First-principles data

hexagonal Ba₂CuAgSb₂ (P6̄m2, hexagonal), [112̄0] axis strained uniaxially by +2% by HSE → atomic volume 31 A^3/atom
monoclinic TiPd₂Ag₄ (C2/m, monoclinic), [010] axis strained uniaxially by +1% by r²SCAN → atomic volume 16 A^3/atom
TiHfSn2S8 (P2/m) by LDA → density of electronic states g(E) within roughly 0.4 eV on either side of the Fermi level 0.227 states/eV per atom
orthorhombic Sb₂S₂Se (Immm, orthorhombic) by PBE0 (remark: doubtful) → calculated Eg 0.8 eV [lab value: Sb2S2Se (alloy, Pnma): band gap 1.42 eV (film, optical transmission)]
trigonal PdTe₂O₆F₂ (P3̄, trigonal) by N12 (remark: doubtful: it includes the strain energy of another functional's geometry) → formation energy -0.8 eV atom⁻¹
cubic PuCo₃C (Pm3̄m, cubic) by LDA → net magnetization 1.0 μ_B/atom
VPtS3Se (Pm) by rev-vdW-DF2 (remark: doubtful: the cells may differ in a second way, such as a distortion that only some of them made, so their differences needn't come from the stated change) → reflectance at 589 nm 45.41 %, optical constant n at 589 nm 3.822, imaginary part of the refractive index at 589 nm 2.180
monoclinic Ti₆AlGa₂N₃ (C2/c, monoclinic) by r²SCAN → density of electronic states g(E) within roughly 0.4 eV on either side of the Fermi level 0.438 states/eV per atom, total energy with respect to the C2/m configuration with 67% unlike-atom pairs 0.002 meV atom⁻¹
monoclinic Sc₂Ge₂Te₇ (C2/m, monoclinic) by HSE → calculated Eg 0.0 eV
rhombohedral W₄Cr₉ (R3̄m, rhombohedral), (0001)-plane biaxial strain: -0.8% by GGA-PBEsol → density of electronic states g(E) within roughly 0.4 eV on either side of the Fermi level 1.103 states/eV per atom, E_strained − E_unstrained 2.671 meV atom⁻¹, half-trace of the in-plane stress tensor (compression negative) -4.205 GPa
LiYbMn2P2 (P-3m1) by r²SCAN (remark: not the ground state; doubtful) → density of electronic states g(E) within roughly 0.2 eV on either side of the Fermi level 1.266 states/eV per atom, VRH shear modulus G 82.84 GPa, E_Hill 202.8 GPa, C11 272.0 GPa, C12 99.90 GPa, C13 44.21 GPa
trigonal Au₂Se (P3̄m1, trigonal) by r²SCAN → bulk modulus B 107 GPa